Simulation summary

LDA run on Ti2ZrSr3O9 (No. 65), (001) plane strained biaxially by -0.75% finished: m_e* = 0.56 m_0
HSE06 run on ordered Mg0.5Cd0.5S (No. 156), at 4 gigapascals finished: calculated lowest direct band-gap energy E_dir = 3.404 eV
PBE run on wurtzite boron monophosphide, (0001) plane strained biaxially by +2% (remark: without LO-TO splitting) finished: top zone-centre optical mode = 774 cm-1 [measured: unstrained BP (zinc blende, F-43m): highest zone-centre phonon 794 cm⁻¹ (300 K, Raman scattering)]
optB86b-vdW run on Sn2Ni2Cu3Ag (No. 38), (010) plane strained biaxially by -3% finished: D(E) averaged from about 0.2 eV below to about 0.2 eV above E_F = 0.444 states/eV per atom
PET-OMAD-S (machine-learned potential) run on K2PdCl4 (P4/mmm), +1.2% biaxial strain in the (100) plane finished: average volume per atom = 29.1 Å³ per atom [measured: unstrained K2PdCl4 (P4/mmm): volume 28.77 Å³/atom (diffraction)]
PBE+U run on ScMn2NbO6 (R3) finished: net magnetic moment μ = 0.00 Bohr magnetons per atom
HSEsol run on tetragonal trizinc diphosphide finished: calculated lowest direct band-gap energy E_dir = 1.122 eV [measured: band gap 1.5 eV (300 K, direct)]
PBE run on ordered Sc0.5In0.5N (No. 65) finished: ρ = 6.356 g/cm3, mean nearest-neighbour distance = 2.259 angstrom, unit cell dimension a = 4.637 angstrom, unit-cell parameter b = 13.76 angstrom, lattice parameter c = 4.613 angstrom
LDA run on Ti3S4Te2 (No. 164) (remark: doubtful: it includes the strain energy of another functional's geometry) finished: formation energy = -1.19 eV per atom
PBE run on MnAu2 (I4/mmm), +1.5% biaxial strain in the (001) plane finished: net magnetic moment μ = 1.34 Bohr magnetons per atom [measured: unstrained MnAu2 (I4/mmm): saturation moment per atom 1.16 μB (in a saturating field, field-induced ferromagnetic state, above 20 kOe)]
rev-vdW-DF2 run on ordered W0.5Mo0.5S0.5Te1.5 (No. 156), (0001) plane strained biaxially by +1% (remark: doubtful: the gap is so narrow that the bands may be crossed or inverted) finished: calculated lowest direct band-gap energy E_dir = 0.341 eV
PBEsol run on NiFeO4, two-dimensional crystal finished: D(E) averaged from about 0.2 eV below to about 0.2 eV above E_F = 0.355 states/eV per atom, spin polarisation in the vicinity of the Fermi level = -100 %, largest local spin magnetic moment μ_spin = 1.697 μ_B